Relaxed structures from a DFT study of Pd on C's site in Si2CN4 (Aea2)

They can include metastable forms and reference structures, such as a clean host or a free molecule. Learned potentials proposed many of the starting structures, and made any amorphous part.

A periodic cell (C11N48PdSi24), relaxed in HSE06 with forces of up to 0.13 eV/Å left:
84
Lattice="10.9346 0 0 5.4673 -6.963 -7.2743 5.4673 6.963 -7.2743" pbc="T T T"
C 16.403 -0.002 -14.358
Pd 10.934 0 -13.621
N 19.255 -1.295 -11.954
N 13.551 1.295 -11.963
C 19.092 -0.106 -11.921
C 13.712 0.106 -11.925
N 13.877 -1.081 -11.843
N 18.924 1.081 -11.841
Si 10.442 -2.844 -9.756
Si 11.427 2.84 -9.758
Si 13.167 -4.166 -9.72
Si 7.669 -4.126 -9.684
Si 15.832 -2.768 -9.724
Si 16.97 2.775 -9.723
Si 14.199 4.128 -9.682
Si 8.705 4.168 -9.719
N 10.802 -1.195 -9.604
C 10.937 -0.002 -9.621
N 11.071 1.191 -9.604
C 16.401 0.004 -9.455
N 16.01 -1.124 -9.431
N 16.792 1.133 -9.417
N 11.658 -3.787 -8.963
N 17.127 -3.6 -8.959
N 8.94 -3.187 -8.975
N 12.928 3.185 -8.977
N 15.677 3.61 -8.957
N 10.212 3.781 -8.963
N 14.374 -3.228 -8.941
N 7.492 3.238 -8.941
Si 11.489 -4.168 -7.29
Si 6.016 -3.76 -7.273
Si 14.134 -2.808 -7.292
Si 8.838 -2.747 -7.315
Si 13.033 2.746 -7.317
Si 7.733 2.809 -7.294
Si 15.852 3.762 -7.27
Si 10.38 4.163 -7.29
C 8.477 0.089 -7.154
N 11.02 -5.77 -7.056
N 13.444 -1.285 -7.119
N 8.569 -1.101 -7.129
C 13.394 -0.09 -7.15
N 13.305 1.1 -7.139
N 8.423 1.284 -7.139
N 10.85 5.766 -7.064
N 5.503 -5.273 -6.71
N 5.432 5.272 -6.702
N 13.026 -3.902 -6.538
N 7.54 -3.548 -6.528
N 10.308 -3.165 -6.527
N 15.692 -2.83 -6.54
N 6.177 2.828 -6.54
N 11.563 3.162 -6.527
N 14.327 3.549 -6.526
N 8.843 3.898 -6.538
Si 13.143 -4.243 -4.858
Si 7.674 -4.034 -4.883
Si 14.197 4.034 -4.88
Si 8.727 4.243 -4.859
Si 10.44 -2.812 -4.845
Si 4.877 -2.736 -4.825
Si 6.059 2.734 -4.825
Si 11.427 2.811 -4.844
N 10.876 -1.199 -4.567
C 10.933 0 -4.59
N 10.991 1.199 -4.562
N 5.087 -1.132 -4.364
C 5.47 0 -4.397
N 5.853 1.132 -4.353
N 11.626 -3.836 -4.121
N 6.158 -3.674 -4.135
N 3.399 -3.245 -4.105
N 8.906 -3.112 -4.098
N 12.962 3.112 -4.1
N 7.536 3.247 -4.105
N 4.779 3.672 -4.135
N 10.243 3.839 -4.121
N 2.873 -1.156 -2.236
C 2.664 0.021 -2.169
C 8.272 -0.019 -2.171
N 8.078 1.161 -2.24
N 8.47 -1.2 -2.057
N 2.449 1.2 -2.057

A periodic cell (C11N48PdSi24, charge +2, net moment 2 μB), relaxed in HSE06 with forces of up to 0.21 eV/Å left:
84
Lattice="10.9346 0 0 5.4673 -6.963 -7.2743 5.4673 6.963 -7.2743" pbc="T T T"
C 16.365 0.037 -14.259
N 19.323 -1.12 -12.071
C 19.199 0.068 -11.963
N 13.769 -1.112 -11.787
C 13.649 0.086 -11.813
N 13.528 1.284 -11.799
N 19.096 1.257 -11.838
Si 13.085 -4.163 -9.684
Si 7.694 -4.075 -9.691
Si 15.844 -2.901 -9.658
Si 10.397 -2.767 -9.665
Si 16.975 2.615 -9.732
Si 11.341 2.872 -9.682
Si 14.211 3.949 -9.65
Si 8.632 4.226 -9.666
N 16.936 0.948 -9.572
C 16.527 -0.17 -9.454
N 10.843 -1.158 -9.404
C 10.91 0.043 -9.434
N 10.986 1.242 -9.416
N 16.143 -1.294 -9.286
N 17.091 -3.863 -8.914
N 11.586 -3.834 -8.932
N 14.349 -3.342 -8.907
N 8.875 -3.095 -8.904
N 7.441 3.224 -8.921
N 12.847 3.28 -8.911
N 15.591 3.267 -8.935
N 10.153 3.879 -8.928
N 15.56 5.628 -7.959
Pd 6.274 6.581 -7.67
Si 15.7 3.888 -7.356
Si 14.157 -2.855 -7.262
Si 12.996 2.765 -7.256
Si 11.412 -4.121 -7.224
Si 6.032 -4.041 -7.212
Si 8.748 -2.678 -7.236
Si 7.629 2.918 -7.238
Si 10.346 4.206 -7.241
N 13.815 -1.219 -7.088
C 13.571 -0.048 -7.131
N 13.325 1.126 -7.141
N 11.001 -5.732 -6.956
N 8.443 -1.038 -7.012
C 8.176 0.129 -6.986
N 10.804 5.805 -6.971
N 7.905 1.296 -6.905
N 6.215 -5.755 -6.841
N 12.938 -3.789 -6.499
N 7.503 -3.589 -6.456
N 15.658 -3.214 -6.488
N 10.24 -3.096 -6.478
N 11.519 3.175 -6.493
N 6.123 3.393 -6.486
N 14.273 3.647 -6.484
N 8.823 3.901 -6.485
Si 7.627 -4.061 -4.805
Si 13.128 -4.115 -4.825
Si 4.884 -2.754 -4.828
Si 10.405 -2.772 -4.793
Si 11.418 2.846 -4.811
Si 5.935 2.894 -4.829
Si 8.682 4.218 -4.795
Si 14.157 4.186 -4.845
C 5.414 0.07 -4.688
N 5.544 1.263 -4.681
N 5.287 -1.122 -4.644
N 10.813 -1.171 -4.454
C 10.975 0.018 -4.524
N 11.141 1.204 -4.508
N 11.584 -3.829 -4.089
N 6.096 -3.727 -4.072
N 3.352 -3.057 -4.075
N 8.837 -3.054 -4.053
N 7.472 3.176 -4.069
N 12.917 3.292 -4.064
N 4.73 3.845 -4.062
N 10.184 3.785 -4.062
N 2.778 1.258 -2.345
C 2.747 0.074 -2.224
N 8.116 0.993 -2.14
N 2.642 -1.127 -1.989
C 8.587 -0.047 -1.902
N 9.084 -1.228 -1.63

A periodic cell (C11N48PdSi24, charge +2), relaxed in HSE06 with forces of up to 0.13 eV/Å left:
84
Lattice="10.9346 0 0 5.4673 -6.963 -7.2743 5.4673 6.963 -7.2743" pbc="T T T"
C 16.368 0.036 -14.256
N 19.328 -1.119 -12.059
C 19.201 0.069 -11.958
N 13.77 -1.121 -11.787
C 13.654 0.077 -11.81
N 13.542 1.275 -11.79
N 19.093 1.258 -11.836
Si 13.083 -4.161 -9.685
Si 7.691 -4.062 -9.689
Si 15.842 -2.904 -9.66
Si 10.398 -2.764 -9.665
Si 16.977 2.618 -9.728
Si 11.35 2.874 -9.687
Si 14.216 3.957 -9.658
Si 8.635 4.217 -9.661
N 16.925 0.95 -9.562
N 10.846 -1.156 -9.402
C 16.521 -0.17 -9.446
C 10.917 0.045 -9.434
N 10.996 1.244 -9.417
N 16.143 -1.296 -9.281
N 17.087 -3.87 -8.92
N 11.587 -3.828 -8.928
N 14.35 -3.345 -8.903
N 8.875 -3.091 -8.903
N 7.451 3.21 -8.921
N 12.856 3.281 -8.911
N 15.6 3.292 -8.94
N 10.16 3.88 -8.928
N 15.568 5.664 -7.963
Si 15.713 3.916 -7.362
Si 14.165 -2.851 -7.257
Si 13.01 2.771 -7.255
Si 6.026 -4.082 -7.217
Si 11.416 -4.122 -7.221
Si 8.739 -2.691 -7.229
Si 7.627 2.912 -7.235
Si 10.351 4.203 -7.239
N 13.82 -1.215 -7.084
C 13.579 -0.043 -7.125
N 13.336 1.132 -7.133
N 11.007 -5.733 -6.951
N 8.425 -1.05 -7.002
C 8.16 0.117 -6.977
N 10.803 5.805 -6.973
N 7.892 1.286 -6.897
N 6.039 -5.795 -6.761
N 12.943 -3.784 -6.501
N 7.504 -3.631 -6.465
N 15.668 -3.218 -6.488
N 10.24 -3.099 -6.48
N 11.53 3.178 -6.495
N 6.125 3.399 -6.483
N 14.285 3.663 -6.488
N 8.83 3.887 -6.488
Si 7.633 -4.075 -4.809
Si 13.128 -4.115 -4.827
Si 4.885 -2.754 -4.827
Si 10.409 -2.777 -4.797
Si 11.42 2.846 -4.813
Si 5.938 2.895 -4.828
Si 8.685 4.213 -4.801
Si 14.159 4.188 -4.845
C 5.414 0.07 -4.684
N 5.552 1.263 -4.68
N 5.277 -1.12 -4.636
N 10.821 -1.174 -4.457
C 10.977 0.016 -4.528
N 11.14 1.203 -4.51
N 11.586 -3.832 -4.087
N 6.103 -3.725 -4.077
N 3.353 -3.061 -4.069
N 8.841 -3.06 -4.06
N 7.475 3.179 -4.067
N 12.921 3.29 -4.064
N 4.729 3.842 -4.062
N 10.186 3.783 -4.064
N 2.767 1.262 -2.319
C 2.74 0.077 -2.211
N 8.112 0.994 -2.153
N 2.625 -1.125 -1.982
C 8.584 -0.045 -1.908
N 9.092 -1.223 -1.639
Pd 0.828 -0.289 -0.561

A periodic cell (C11N48PdSi24, charge -1, net moment 3 μB), relaxed in HSE06 with forces of up to 0.11 eV/Å left:
84
Lattice="10.9346 0 0 5.4673 -6.963 -7.2743 5.4673 6.963 -7.2743" pbc="T T T"
C 16.407 0.037 -14.336
Pd 10.671 -0.253 -13.869
N 13.578 1.291 -11.973
N 13.786 -1.098 -11.862
C 13.685 0.097 -11.94
N 18.932 1.134 -11.792
C 19.084 -0.068 -11.705
N 19.228 -1.246 -11.56
Si 7.741 -4.019 -9.762
Si 11.43 2.817 -9.762
Si 13.198 -4.166 -9.707
Si 10.482 -2.825 -9.744
Si 15.89 -2.729 -9.707
N 10.902 1.208 -9.695
Si 16.965 2.875 -9.68
Si 8.754 4.231 -9.732
C 10.917 0.007 -9.634
Si 14.169 4.104 -9.646
N 10.928 -1.191 -9.549
N 16.054 -1.073 -9.406
C 16.395 0.075 -9.424
N 16.723 1.227 -9.381
N 17.192 -3.577 -8.978
N 8.984 -3.122 -8.95
N 12.95 3.057 -8.973
N 10.258 3.824 -8.97
N 11.693 -3.78 -8.941
N 14.418 -3.227 -8.943
N 7.522 3.32 -8.947
N 15.686 3.737 -8.902
N 12.722 0.806 -7.365
Si 11.496 -4.134 -7.267
Si 6.119 -3.955 -7.312
Si 14.222 -2.896 -7.268
Si 8.855 -2.693 -7.298
Si 12.971 2.494 -7.32
Si 7.728 2.916 -7.292
Si 10.434 4.189 -7.292
C 13.275 -0.241 -7.177
Si 15.659 3.714 -7.176
N 5.864 -5.605 -7.105
N 8.573 -1.044 -7.094
C 8.417 0.142 -7.126
N 8.283 1.33 -7.115
N 10.893 5.802 -7.054
N 10.977 -5.727 -7.023
N 13.795 -1.297 -6.952
N 13.031 -3.898 -6.515
N 7.593 -3.553 -6.515
N 10.338 -3.094 -6.506
N 15.754 -3.129 -6.537
N 6.213 3.107 -6.523
N 11.584 3.172 -6.533
N 8.895 3.937 -6.537
N 14.344 2.884 -6.444
N 15.173 5.106 -6.339
Si 14.328 4.171 -5.044
Si 7.721 -4.029 -4.874
Si 4.938 -2.791 -4.866
Si 13.159 -4.213 -4.819
Si 10.458 -2.742 -4.818
Si 6.084 2.789 -4.832
Si 11.501 2.9 -4.832
Si 8.758 4.246 -4.849
N 5.219 -1.157 -4.589
C 5.551 -0.008 -4.591
C 10.945 0.085 -4.558
N 10.835 -1.115 -4.541
N 5.898 1.135 -4.538
N 11.05 1.279 -4.519
N 6.197 -3.706 -4.132
N 11.65 -3.747 -4.082
N 3.445 -3.205 -4.109
N 8.937 -3.113 -4.067
N 7.587 3.225 -4.096
N 13.02 3.248 -4.147
N 4.82 3.672 -4.091
N 10.283 3.912 -4.114
N 2.969 -1.082 -2.265
C 2.773 0.106 -2.25
C 8.175 -0.045 -2.18
N 8.075 1.151 -2.21
N 2.58 1.287 -2.19
N 8.263 -1.241 -2.106

A periodic cell (C11N48PdSi24, charge +1, net moment 3 μB), relaxed in HSE06 with forces of up to 0.10 eV/Å left:
84
Lattice="10.9346 0 0 5.4673 -6.963 -7.2743 5.4673 6.963 -7.2743" pbc="T T T"
C 16.401 0.002 -14.315
N 13.78 -1.2 -11.861
N 19.275 -1.213 -11.855
C 13.652 -0.008 -11.898
C 19.139 -0.02 -11.881
N 13.512 1.182 -11.904
N 18.998 1.17 -11.851
Si 13.149 -4.163 -9.68
Si 7.634 -4.093 -9.675
Si 10.421 -2.828 -9.691
Si 15.829 -2.751 -9.707
Si 11.48 2.796 -9.69
Si 16.969 2.814 -9.698
Si 8.776 4.121 -9.699
Si 14.202 4.142 -9.683
N 16.04 -1.098 -9.48
C 16.397 0.041 -9.454
N 10.697 -1.188 -9.422
C 10.926 -0.011 -9.447
N 11.149 1.167 -9.421
N 16.752 1.183 -9.376
N 11.639 -3.779 -8.936
N 17.114 -3.596 -8.938
N 8.924 -3.254 -8.935
N 14.36 -3.195 -8.93
N 12.98 3.186 -8.935
N 7.507 3.286 -8.916
N 15.709 3.711 -8.933
N 10.26 3.767 -8.932
N 16.231 -5.606 -7.288
Si 11.474 -4.149 -7.264
Si 5.986 -3.999 -7.277
Si 8.751 -2.831 -7.269
Si 14.175 -2.807 -7.262
Si 7.708 2.799 -7.268
Si 13.118 2.798 -7.266
Si 15.859 3.97 -7.253
Si 10.413 4.147 -7.254
N 8.361 -1.202 -7.067
C 8.251 -0.01 -7.106
N 8.146 1.185 -7.105
N 5.449 5.649 -7.055
N 11.084 -5.773 -7.015
N 13.716 -1.201 -7.03
C 13.619 -0.009 -7.045
N 13.517 1.186 -7.005
N 10.766 5.778 -7.026
N 7.511 -3.768 -6.51
N 12.989 -3.805 -6.511
N 10.255 -3.182 -6.506
N 15.709 -3.067 -6.497
N 6.177 3.083 -6.503
N 11.621 3.176 -6.502
N 14.351 3.75 -6.502
N 8.89 3.795 -6.515
Si 13.148 -4.171 -4.846
Si 7.674 -4.147 -4.837
Si 4.946 -2.801 -4.814
Si 10.414 -2.821 -4.833
Si 6.014 2.788 -4.809
Si 11.456 2.81 -4.829
Si 8.727 4.146 -4.84
Si 14.206 4.13 -4.827
N 10.79 -1.194 -4.556
C 10.922 -0.002 -4.593
N 11.061 1.189 -4.565
N 5.323 -1.195 -4.468
C 5.471 -0.007 -4.522
N 5.603 1.183 -4.504
N 6.154 -3.804 -4.093
N 11.636 -3.794 -4.092
N 3.425 -3.187 -4.087
N 8.896 -3.182 -4.084
N 12.997 3.128 -4.085
N 7.53 3.158 -4.085
N 4.796 3.786 -4.097
N 10.25 3.808 -4.097
N 3.023 -1.116 -2.235
C 2.719 0.032 -2.201
C 8.234 -0.01 -2.156
N 8.01 1.164 -2.166
N 8.459 -1.189 -2.101
N 2.235 1.149 -1.98
Pd 0.974 -0.019 -0.637

A periodic cell (C11N48PdSi24, charge +2), relaxed in DD-RSH-CAM with forces of up to 0.22 eV/Å left:
84
Lattice="10.9346 0 0 5.4673 -6.963 -7.2743 5.4673 6.963 -7.2743" pbc="T T T"
C 16.373 0.036 -14.283
N 19.352 -1.125 -12.01
C 19.181 0.054 -11.956
N 19.022 1.233 -11.882
N 13.789 -1.125 -11.845
C 13.66 0.065 -11.836
N 13.537 1.254 -11.792
Si 7.685 -4.066 -9.679
Si 13.101 -4.141 -9.674
Si 15.841 -2.879 -9.662
Si 10.4 -2.772 -9.664
Si 16.969 2.643 -9.719
Si 11.359 2.866 -9.675
N 16.868 0.985 -9.576
Si 14.219 3.953 -9.637
Si 8.636 4.191 -9.648
C 16.501 -0.139 -9.486
C 10.913 0.039 -9.451
N 16.151 -1.269 -9.354
N 10.802 -1.151 -9.425
N 11.03 1.227 -9.434
N 11.606 -3.808 -8.918
N 17.093 -3.816 -8.908
N 14.357 -3.317 -8.894
N 8.891 -3.132 -8.891
N 7.445 3.201 -8.904
N 12.859 3.28 -8.894
N 15.608 3.317 -8.916
N 10.157 3.853 -8.911
N 15.615 5.664 -8.006
Si 14.168 -2.823 -7.251
Si 15.728 3.938 -7.344
Si 11.435 -4.12 -7.219
Si 6.026 -4.04 -7.214
Si 8.745 -2.72 -7.224
Si 13.026 2.788 -7.239
Si 7.631 2.876 -7.229
Si 10.346 4.197 -7.232
N 13.844 -1.183 -7.098
C 13.599 -0.017 -7.121
N 13.352 1.149 -7.11
N 11.097 -5.751 -6.992
N 8.413 -1.084 -7.021
C 8.158 0.079 -7.007
N 10.721 5.822 -6.996
N 7.898 1.242 -6.944
N 6.122 -5.752 -6.771
N 12.943 -3.741 -6.485
N 15.664 -3.206 -6.472
N 10.233 -3.138 -6.468
N 11.551 3.211 -6.481
N 6.133 3.376 -6.478
N 14.296 3.686 -6.478
N 8.84 3.836 -6.478
N 7.505 -3.644 -6.448
Si 7.631 -4.093 -4.791
Si 13.123 -4.116 -4.823
Si 4.888 -2.76 -4.807
Si 10.401 -2.779 -4.796
Si 11.427 2.844 -4.811
Si 5.95 2.876 -4.823
Si 8.694 4.199 -4.804
Si 14.168 4.184 -4.829
C 5.419 0.059 -4.67
N 5.604 1.238 -4.665
N 5.235 -1.118 -4.622
C 10.96 0.021 -4.57
N 10.765 -1.156 -4.516
N 11.155 1.196 -4.543
N 11.598 -3.791 -4.069
N 6.113 -3.71 -4.057
N 3.365 -3.101 -4.051
N 7.475 3.193 -4.054
N 12.926 3.283 -4.053
N 4.731 3.8 -4.051
N 10.186 3.762 -4.054
N 8.853 -3.097 -4.038
N 2.662 1.236 -2.276
C 2.696 0.054 -2.198
N 8.152 1.002 -2.131
N 2.618 -1.147 -1.997
C 8.597 -0.043 -1.901
N 9.092 -1.223 -1.638
Pd 0.674 -0.154 -0.59

A periodic cell (C11N48PdSi24, charge +2), relaxed in DD-RSH-CAM with forces of up to 0.11 eV/Å left:
84
Lattice="10.9346 0 0 5.4673 -6.963 -7.2743 5.4673 6.963 -7.2743" pbc="T T T"
C 16.37 0.029 -14.291
N 19.347 -1.143 -12.02
C 19.177 0.036 -11.966
C 13.639 0.064 -11.872
N 19.021 1.215 -11.895
N 13.489 1.252 -11.868
N 13.787 -1.122 -11.849
Si 7.689 -4.074 -9.665
Si 13.107 -4.141 -9.67
Si 15.843 -2.876 -9.659
Si 10.406 -2.78 -9.662
Si 16.978 2.644 -9.721
Si 11.373 2.854 -9.682
Si 8.66 4.181 -9.659
N 16.885 0.982 -9.578
Si 14.222 3.955 -9.638
C 16.503 -0.137 -9.485
C 10.924 0.028 -9.469
N 11.044 1.215 -9.464
N 10.812 -1.161 -9.434
N 16.141 -1.263 -9.35
N 11.614 -3.812 -8.914
N 17.098 -3.8 -8.896
N 14.361 -3.318 -8.887
N 8.898 -3.127 -8.892
N 7.451 3.217 -8.91
N 12.867 3.27 -8.898
N 15.614 3.316 -8.926
N 10.17 3.824 -8.911
N 15.544 5.644 -7.95
Si 15.713 3.91 -7.343
Si 11.434 -4.127 -7.216
Si 6.021 -3.952 -7.2
Si 14.157 -2.812 -7.248
Si 8.759 -2.699 -7.231
Si 13.013 2.782 -7.239
Si 7.627 2.893 -7.235
Si 10.346 4.188 -7.235
N 13.779 -1.188 -7.118
C 13.548 -0.022 -7.128
N 13.31 1.143 -7.109
N 11.09 -5.758 -6.988
N 8.452 -1.056 -7.03
C 8.181 0.103 -7.012
N 10.721 5.815 -7.014
N 7.905 1.262 -6.946
N 5.82 -5.663 -6.785
N 12.951 -3.762 -6.489
N 7.512 -3.606 -6.454
N 10.238 -3.133 -6.467
N 15.668 -3.112 -6.471
N 11.547 3.212 -6.471
N 6.126 3.366 -6.472
N 14.292 3.651 -6.466
N 8.838 3.844 -6.475
Si 7.64 -4.072 -4.806
Si 13.132 -4.13 -4.826
Si 10.412 -2.784 -4.793
Si 4.889 -2.74 -4.795
Si 11.424 2.841 -4.801
Si 5.948 2.879 -4.815
Si 8.69 4.2 -4.8
Si 14.161 4.163 -4.824
N 5.229 -1.108 -4.557
C 10.954 0.017 -4.562
C 5.42 0.066 -4.629
N 5.614 1.241 -4.647
N 10.768 -1.162 -4.503
N 11.14 1.193 -4.543
N 11.607 -3.801 -4.074
N 6.122 -3.707 -4.066
N 3.379 -3.128 -4.054
N 10.182 3.765 -4.051
N 8.859 -3.096 -4.039
N 7.476 3.191 -4.049
N 12.919 3.273 -4.04
N 4.729 3.802 -4.048
N 2.683 1.239 -2.252
C 2.739 0.053 -2.221
N 2.714 -1.149 -2.066
N 8.16 0.993 -2.132
C 8.601 -0.05 -1.894
N 9.068 -1.243 -1.609
Pd 0.904 -0.237 -0.547

A periodic cell (C11N48PdSi24, charge +1, net moment 3 μB), relaxed in DD-RSH-CAM with forces of up to 0.13 eV/Å left:
84
Lattice="10.9346 0 0 5.4673 -6.963 -7.2743 5.4673 6.963 -7.2743" pbc="T T T"
C 16.397 0.004 -14.33
N 13.818 -1.177 -11.889
N 19.335 -1.194 -11.928
C 13.65 0.003 -11.917
C 19.146 -0.015 -11.92
N 13.472 1.182 -11.918
N 18.955 1.16 -11.87
Si 13.149 -4.161 -9.665
Si 7.648 -4.075 -9.662
Si 10.427 -2.815 -9.678
Si 15.838 -2.775 -9.687
Si 11.466 2.813 -9.681
Si 16.958 2.801 -9.689
Si 8.751 4.108 -9.685
Si 14.195 4.143 -9.671
N 10.73 -1.172 -9.462
N 16.087 -1.126 -9.488
C 10.931 0.003 -9.479
C 16.397 0.02 -9.478
N 11.13 1.178 -9.454
N 16.71 1.169 -9.422
N 11.644 -3.763 -8.914
N 17.117 -3.627 -8.92
N 8.929 -3.228 -8.914
N 14.369 -3.213 -8.907
N 12.957 3.213 -8.915
N 7.497 3.257 -8.9
N 15.694 3.69 -8.92
N 10.237 3.766 -8.915
N 16.317 -5.645 -7.284
Si 5.992 -4.018 -7.257
Si 13.1 2.797 -7.255
Si 11.474 -4.148 -7.247
Si 8.756 -2.817 -7.247
Si 14.184 -2.81 -7.246
Si 7.699 2.796 -7.248
Si 15.844 3.932 -7.247
Si 10.4 4.154 -7.241
N 8.417 -1.18 -7.053
C 8.255 -0.002 -7.086
C 13.61 -0.011 -7.066
N 8.098 1.179 -7.08
N 5.445 5.629 -7.118
N 11.111 -5.783 -7.033
N 13.778 -1.188 -7.043
N 13.439 1.169 -7.043
N 10.731 5.791 -7.045
N 12.98 -3.781 -6.493
N 7.506 -3.732 -6.488
N 10.248 -3.203 -6.486
N 15.703 -3.104 -6.476
N 6.18 3.106 -6.476
N 11.619 3.204 -6.482
N 14.354 3.707 -6.48
N 8.888 3.78 -6.495
Si 13.142 -4.169 -4.835
Si 7.673 -4.135 -4.825
Si 4.936 -2.799 -4.803
Si 10.414 -2.819 -4.821
Si 6.014 2.791 -4.788
Si 11.452 2.814 -4.816
Si 14.204 4.129 -4.818
Si 8.725 4.154 -4.824
N 10.767 -1.182 -4.585
C 10.935 -0.002 -4.612
N 11.114 1.177 -4.582
N 5.259 -1.175 -4.493
C 5.46 -0.003 -4.541
N 5.643 1.173 -4.526
N 6.165 -3.762 -4.073
N 11.644 -3.769 -4.07
N 3.428 -3.212 -4.065
N 8.905 -3.195 -4.064
N 7.516 3.192 -4.059
N 12.978 3.174 -4.062
N 4.781 3.763 -4.073
N 10.233 3.779 -4.072
N 2.935 -1.138 -2.234
C 2.735 0.032 -2.234
C 8.235 -0.009 -2.173
N 7.993 1.154 -2.196
N 8.482 -1.178 -2.114
N 2.323 1.165 -2.022
Pd 1.042 -0.032 -0.706

A periodic cell (C11N48PdSi24, charge -3, net moment 1 μB), relaxed in DD-RSH-CAM:
84
Lattice="10.9346 0 0 5.4673 -6.963 -7.2743 5.4673 6.963 -7.2743" pbc="T T T"
C 16.402 0.001 -14.367
Pd 10.928 -0.002 -13.501
N 13.894 -1.175 -11.801
N 18.899 1.172 -11.811
C 13.741 0.017 -11.737
C 19.069 -0.018 -11.73
N 19.209 -1.186 -11.579
N 13.616 1.19 -11.6
Si 7.738 -4.028 -9.759
Si 10.466 -2.824 -9.765
Si 11.405 2.822 -9.765
Si 14.13 4.03 -9.759
Si 13.166 -4.208 -9.72
Si 15.904 -2.838 -9.686
Si 16.899 2.841 -9.685
Si 8.704 4.208 -9.721
N 10.949 -1.195 -9.621
C 10.935 -0.001 -9.639
N 10.921 1.193 -9.625
C 16.402 0.002 -9.471
N 16.155 -1.166 -9.45
N 16.65 1.169 -9.444
N 11.675 -3.783 -8.951
N 14.402 -3.284 -8.953
N 8.974 -3.111 -8.957
N 12.897 3.109 -8.958
N 7.468 3.288 -8.953
N 10.196 3.782 -8.951
N 17.168 -3.724 -8.929
N 15.635 3.726 -8.929
N 12.864 0.879 -7.352
Si 11.478 -4.146 -7.282
Si 14.206 -2.911 -7.287
Si 8.884 -2.578 -7.318
N 8.993 -0.882 -7.348
Si 12.985 2.576 -7.318
Si 7.664 2.915 -7.287
Si 10.392 4.148 -7.282
Si 6.224 -3.9 -7.191
C 13.321 -0.209 -7.226
C 8.544 0.21 -7.226
Si 15.642 3.894 -7.19
N 11.047 -5.776 -7.073
N 13.744 -1.31 -7.074
N 8.131 1.314 -7.078
N 10.821 5.778 -7.076
N 12.997 -3.875 -6.517
N 10.312 -3.153 -6.524
N 7.551 -3.066 -6.467
N 15.704 -3.138 -6.541
N 6.165 3.139 -6.54
N 14.32 3.055 -6.464
N 11.559 3.156 -6.524
N 8.873 3.879 -6.517
N 6.58 -5.262 -6.324
N 15.279 5.257 -6.325
Si 7.481 -4.307 -5.115
Si 14.387 4.303 -5.111
Si 4.902 -2.801 -4.866
Si 6.034 2.798 -4.866
Si 13.114 -4.178 -4.823
Si 10.339 -2.838 -4.826
Si 11.53 2.841 -4.827
Si 8.755 4.178 -4.822
N 10.702 -1.17 -4.596
N 5.134 -1.142 -4.616
C 5.468 -0.001 -4.642
C 10.936 0.002 -4.615
N 5.802 1.139 -4.614
N 11.169 1.175 -4.59
N 11.609 -3.755 -4.081
N 6.137 -3.682 -4.098
N 8.861 -3.283 -4.13
N 3.389 -3.179 -4.105
N 7.547 3.176 -4.105
N 13.008 3.29 -4.13
N 4.8 3.679 -4.097
N 10.26 3.758 -4.082
N 8.277 -1.264 -2.272
C 8.152 -0.084 -2.265
C 2.783 0.085 -2.269
N 2.653 1.265 -2.281
N 2.923 -1.107 -2.226
N 8.016 1.109 -2.225

A periodic cell (C11N48PdSi24, charge -4), relaxed in DD-RSH-CAM:
84
Lattice="10.9346 0 0 5.4673 -6.963 -7.2743 5.4673 6.963 -7.2743" pbc="T T T"
C 16.402 0 -14.372
Pd 10.932 -0.001 -13.597
N 13.981 -1.16 -11.773
N 18.824 1.161 -11.776
C 13.732 0.017 -11.697
C 19.075 -0.016 -11.696
N 19.239 -1.178 -11.517
N 13.57 1.18 -11.522
Si 7.739 -4.027 -9.765
Si 10.464 -2.816 -9.765
Si 11.406 2.816 -9.766
Si 14.13 4.028 -9.764
Si 13.164 -4.208 -9.722
Si 15.908 -2.846 -9.685
Si 16.895 2.847 -9.685
Si 8.706 4.208 -9.72
N 10.963 -1.194 -9.603
C 10.936 0 -9.638
N 10.908 1.193 -9.604
C 16.401 0.001 -9.47
N 16.159 -1.168 -9.446
N 16.644 1.17 -9.442
N 14.402 -3.288 -8.952
N 8.972 -3.108 -8.956
N 12.898 3.107 -8.957
N 7.466 3.291 -8.952
N 11.672 -3.78 -8.949
N 17.174 -3.725 -8.931
N 15.63 3.726 -8.93
N 10.198 3.779 -8.948
N 9.001 -0.871 -7.353
N 12.864 0.87 -7.357
Si 11.475 -4.148 -7.28
Si 14.211 -2.929 -7.283
Si 8.868 -2.575 -7.314
Si 13.001 2.574 -7.315
Si 7.659 2.93 -7.283
Si 10.395 4.147 -7.28
Si 6.232 -3.933 -7.188
C 13.323 -0.218 -7.232
C 8.545 0.218 -7.232
Si 15.635 3.93 -7.187
N 11.033 -5.776 -7.079
N 13.748 -1.319 -7.08
N 8.122 1.321 -7.083
N 10.836 5.775 -7.083
N 12.991 -3.877 -6.513
N 10.304 -3.154 -6.526
N 15.709 -3.148 -6.545
N 7.532 -3.035 -6.46
N 14.338 3.029 -6.458
N 6.161 3.149 -6.545
N 11.566 3.154 -6.525
N 8.879 3.878 -6.512
N 6.644 -5.281 -6.337
N 15.221 5.279 -6.338
Si 7.469 -4.333 -5.116
Si 14.4 4.332 -5.114
Si 4.906 -2.808 -4.874
Si 6.029 2.809 -4.874
Si 13.114 -4.191 -4.82
Si 10.336 -2.842 -4.826
Si 11.534 2.842 -4.826
Si 8.756 4.192 -4.819
C 5.467 0 -4.654
N 10.684 -1.168 -4.606
N 5.128 -1.14 -4.632
C 10.936 0 -4.622
N 5.807 1.141 -4.626
N 11.187 1.168 -4.602
N 6.137 -3.677 -4.093
N 11.612 -3.743 -4.08
N 8.865 -3.299 -4.132
N 3.393 -3.186 -4.104
N 7.542 3.187 -4.105
N 13.004 3.302 -4.133
N 4.799 3.679 -4.092
N 10.258 3.743 -4.08
N 8.263 -1.266 -2.298
C 8.142 -0.086 -2.278
C 2.793 0.087 -2.277
N 2.669 1.266 -2.303
N 2.949 -1.104 -2.242
N 7.99 1.105 -2.246
